{"formula": "Al13Cr4Si4", "sg": "F-43m", "case": "compare: mixture", "xc": "DFT-LDA", "volume in LDA [Å³ per atom]": 14.74, "formation energy in LDA [eV per atom]": -0.207, "largest moment on an atom in LDA [μB]": 0.00}
{"formula": "L12 PbPd3", "case": "compare: elements", "xc": "DFT-LDA", "volume in LDA [Å³ per atom]": 15.98, "formation energy in LDA [eV per atom]": -0.307, "observed": "volume 16.16 Å³/atom (diffraction), formation enthalpy -118 kJ/mol (give or take 0.032, by direct synthesis calorimetry)"}
{"formula": "Ni3Si4", "sg": "R-3m", "case": "compare: mixture", "xc": "DFT-LDA", "volume in LDA [Å³ per atom]": 12.40, "formation energy in LDA [eV per atom]": -0.503}
{"formula": "orthorhombic PdGe", "case": "compare: elements", "xc": "DFT-LDA", "volume in LDA [Å³ per atom]": 15.43, "formation energy in LDA [eV per atom]": -0.518, "observed": "volume 15.75 Å³/atom (diffraction)"}